First-principles data

## KOs₂O₅(OH) (C2)
a study of an altermagnet's splitting in HSE06 (with r2SCAN+rVV10's k-mesh correction) results
mean AM spin splitting at the HSE06 level: 0.064 eV

## LiPd2Cd (Fm-3m)
DFT-r2SCAN results
modulus of elasticity in shear: 31 GPa
E-modulus: 85 GPa

## BeSiTe3 (C2/m)
DFT-HSE06 results
calculated band gap E_g: 1.46 eV

## wurtzite BP (P63mc)
DFT-PBE results
V/N: 11.8 A^3/atom
measured: BP (F-43m): volume = 11.68 Å³/atom (diffraction)

## Ba₂ScIrO₆ (Fm-3m)
DFT-r2SCAN results
magnetic moment per atom: 0.20 μB/atom

## HfTi₂Ni₉ (P6₃/mmc)
DFT-PBEsol results
magnetic moment per atom: 0.00 μB/atom

## HoMgCu₄ (F-43m)
DFT-r2SCAN results
remark: 4f moments left out
magnetic moment per atom: 0.00 μB/atom

## NH4I7 (R3m), start: HSE06
GW (G0W0 from HSE06) results
calculated band gap E_g: 2.56 eV

## RbMnCl₃ (Pnma)
r2SCAN+U+rVV10 results
enthalpy of formation: -1.94 eV atom⁻¹
measured: RbMnCl3 (hexagonal, hexagonal BaTiO3 type, P63/mmc): formation enthalpy = -224.7 kcal/mol, or -1.949 eV/atom (298 K, solution calorimetry)

## CsVF₆ (P6₃mc)
r2SCAN+rVV10 results
enthalpy of formation: -3.11 eV atom⁻¹

## K3W2Cl9 (R32)
DFT-r2SCAN results
magnetic moment per atom: 0.00 μB/atom

## BaPtGe (I4₁md)
DFT-PBE results
crystal density: 8.47 g/cm³
cohesion energy: 4.51 eV atom⁻¹
DOS at the Fermi level: 0.34 per eV per atom

## LiAgF₄ (C2/m)
DFT-r2SCAN results
enthalpy of formation: -1.86 eV atom⁻¹

## Rb₂MgNiCl₆ (P4/mmm)
r2SCAN+rVV10 results
magnetic moment per atom: 0.00 μB/atom

## LiMnF₄ (P2₁/c)
DFT-r2SCAN results
crystal density: 3.52 g/cm³
E_hull (compound itself excluded from the hull): -15 meV atom⁻¹
cohesion energy: 4.37 eV atom⁻¹

## BaPd(BO3)2 (R-3)
DFT-r2SCAN results
V/N: 12.4 A^3/atom

## pyrite-type MnSe₂
r2SCAN+rVV10 results
enthalpy of formation: -0.64 eV atom⁻¹
measured: formation enthalpy = -40 kcal/mol

## HfNbCr₄ (F-43m)
DFT-r2SCAN results
V/N: 14.2 A^3/atom

## Ni5O8 (C2/c)
r2SCAN+U results
calculated band gap E_g: 0.00 eV

## Cu₂Mn₂SiTe₅ (C2)
DFT-r2SCAN results
crystal density: 5.36 g/cm³
cohesion energy: 3.31 eV atom⁻¹

## Hf₄SnB₂Te (P-6m2)
DFT-r2SCAN results
enthalpy of formation: -0.73 eV atom⁻¹

## BaSb (P41212)
DFT-PBE results
magnetic moment per atom: 0.00 μB/atom

## VIrSi (F-43m)
DFT-r2SCAN results
enthalpy of formation: -0.74 eV atom⁻¹

## Sr₂CdAs₂ (Cmc2₁)
DFT-r2SCAN results
crystal density: 5.01 g/cm³
E_hull (compound itself excluded from the hull): -77 meV atom⁻¹
cohesion energy: 3.23 eV atom⁻¹